TlCuAu2S2 (Cmce, orthorhombic) by HSE -> volume 28.6 Å3/atom
K4Nb2S11 (C2, monoclinic) by r2SCAN+rVV10 -> volume 26.6 Å3/atom; vs experiment: K4Nb2S11 (Pca21): volume 25.87 Å³/atom (293 K, diffraction)
Cs2ZrF6 (R-3m, rhombohedral) by r²SCAN -> volume 20.7 Å3/atom; vs experiment: Cs2ZrF6 (P-3m1): volume 19.81 Å³/atom (diffraction)
Sr2AuBi (Fm-3m), no spin by r2SCAN+rVV10 -> volume 30.9 Å3/atom
K4Au5Sn (C2/m, monoclinic), spin polarization neglected by r²SCAN -> volume 28.2 Å3/atom
MnVF6 (P21/c, monoclinic) by r²SCAN -> volume 12.8 Å3/atom
NiFe2S4 (Imma, orthorhombic) by r²SCAN -> volume 16.9 Å3/atom
Cu2CrSe4 (I-42m) by GGA-PBE -> volume 24.4 Å3/atom
LiRh(AsO4)F (P-1, triclinic) by r²SCAN -> volume 11.3 Å3/atom
LuB6 (Pm-3m, cubic) by r²SCAN -> volume 9.6 Å3/atom
LuAsTe (Pnma, orthorhombic) by r²SCAN -> volume 24.2 Å3/atom
Sc3V2F15 (Pmm2, orthorhombic) by r2SCAN+U -> volume 16.2 Å3/atom
CaMnN2 (R-3m, rhombohedral) by GGA-PBE -> volume 10.9 Å3/atom
SrIr2Ga3 (P6/mmm, hexagonal) by r²SCAN -> volume 18.3 Å3/atom
K2AgInF6 (R-3, rhombohedral) by r²SCAN -> volume 16.6 Å3/atom
Fe7NiN2 (C2/m, monoclinic) by r²SCAN -> volume 10.7 Å3/atom
Yb2NiSi (Amm2, orthorhombic) by r²SCAN -> volume 21.2 Å3/atom
CrTaO4 (Cmmm, orthorhombic) by r2SCAN+U -> volume 10.9 Å3/atom
Lu2Cr3O12 (I-4), no spin by r2SCAN+U -> volume 23.7 Å3/atom
(AsCl4)(BrCl2) (P-421m, tetragonal) by r2SCAN+D4 -> volume 31.1 Å3/atom
InBr3 (P63/mmc, hexagonal) by HSE06+D3 -> volume 34.1 Å3/atom; vs experiment: InBr3 (C2/m): volume 30.33 Å³/atom (diffraction)
CsCrI3 (Pbcn, orthorhombic) by r2SCAN+rVV10 -> volume 38.7 Å3/atom
BaNiRuSb2 (P4/nmm, tetragonal) by r²SCAN -> volume 23.9 Å3/atom
LiCr2B3 (P63/mmc, hexagonal) by r²SCAN -> volume 7.7 Å3/atom